BaCaHf2O6 [P4/mmm], at 5 GPa by GLLB-SC (remark: doubtful) -> hole mass (harmonic mean over directions) 1.649 m_e
trigonal GeSi₂ [P3m1] by DFT (LDA) -> hole mass (harmonic mean over directions) 0.183 m_e
trigonal In₂Ge₂O₅ [P3̄m1] by DFT-r2SCAN -> hole mass (harmonic mean over directions) 1.261 m_e
orthorhombic SrPbHfTiO₆ [Pmm2], ε = -3.6% along [100], all other strain components zero by DFT-PBEsol -> hole mass (harmonic mean over directions) 0.496 m_e, uniaxial stress, positive in tension -11.08 GPa
beta-silicon nitride [P6₃/m], +0.8% axial strain in the [0001] direction by GFN1-xTB (tight binding) -> hole mass (harmonic mean over directions) 1.685 m_e, energy relative to the unstrained cell 0.720 meV/atom, uniaxial stress, positive in tension 2.534 GPa
orthorhombic CsPbClI₂ [Pmmm] by DFT-PBEsol -> hole mass (harmonic mean over directions) 0.440 m_e
orthorhombic ordered PbZr₀.₅Ti₀.₅O₃ [Amm2] by PBE+U -> hole mass (harmonic mean over directions) 0.553 m_e
rhombohedral ordered In₀.₅Ga₀.₅P₀.₇₅As₀.₂₅ [R3m] by rSCAN -> hole mass (harmonic mean over directions) 0.177 m_e
wurtzite gallium phosphide, +2.4% axial strain in the [112̄0] direction by r2SCAN+D4 -> hole mass (harmonic mean over directions) 0.283 m_e, energy relative to the unstrained cell 5.094 meV/atom, uniaxial stress, positive in tension 3.473 GPa; vs observed: unstrained GaP (zincblende, F-43m): hole mass = 0.5 m_e (300 K)
trigonal ordered ZnS₀.₅Te₀.₅ [P3m1], biaxially strained by -2.25% in the (112̄0) plane by PBE+D3(BJ) (remark: doubtful: the gap is so narrow that the bands may be inverted) -> hole mass (harmonic mean over directions) 0.263 m_e
2H-CuAlO2 [P63/mmc] by DFT-PBEsol (remark: doubtful) -> hole mass (harmonic mean over directions) 5.004 m_e; vs observed: CuAlO2 (delafossite 3R, R-3m): hole mass = 0.6 m_e (single crystal, in the basal plane, 300 K, ARPES)
BaSrTi2O6 [Pm], +3% uniaxial strain along [100] by LDA+U (remark: doubtful) -> hole mass (harmonic mean over directions) 1.211 m_e
monoclinic lithium niobate [C2/m], (010) in-plane biaxial strain of -2.25%, no out-of-plane cell relaxation by DFT (LDA) -> hole mass (harmonic mean over directions) 1.422 m_e
BaPbZr2O6 [P4/mmm] by LAK (remark: doubtful) -> hole mass (harmonic mean over directions) 1.618 m_e
monoclinic ScGaAl₄N₆ [Cm] by rev-vdW-DF2 (remark: doubtful) -> hole mass (harmonic mean over directions) 1.171 m_e
monoclinic LaP₃O₈ [Cm] by DFT (LDA) -> hole mass (harmonic mean over directions) 1.700 m_e
wurtzite GaN [P63mc], +2% biaxial strain in the (0001) plane by DFT (LDA) -> hole mass (harmonic mean over directions) 0.369 m_e, energy relative to the unstrained cell 11.70 meV/atom, mean in-plane stress, positive in tension 8.080 GPa; vs observed: unstrained GaN (P63mc): hole mass = 0.6 m_e (density-of-states)
GaAl3B2N6 [Cm] by rev-vdW-DF2 (remark: doubtful) -> hole mass (harmonic mean over directions) 1.186 m_e
hexagonal ZrSiC₂ [P6₃mc], -2.25% axial strain in the [0001] direction by optB88-vdW -> hole mass (harmonic mean over directions) 0.736 m_e
trigonal ZrSi₄C₅ [P3m1] by GFN1-xTB (tight binding) -> hole mass (harmonic mean over directions) 1.211 m_e
cubic cesium iodide [Fm3̄m] by DFT-PBE -> hole mass (harmonic mean over directions) 1.179 m_e
orthorhombic YAlN₂ [Ima2] by mBJ -> hole mass (harmonic mean over directions) 2.485 m_e
monoclinic ordered Ge₀.₅Si₂.₅N₄ [Pm] by GFN1-xTB (tight binding) -> hole mass (harmonic mean over directions) 1.837 m_e
orthorhombic Hf₂ZrGeO₈ [Amm2] by TPSS (remark: doubtful) -> hole mass (harmonic mean over directions) 1.842 m_e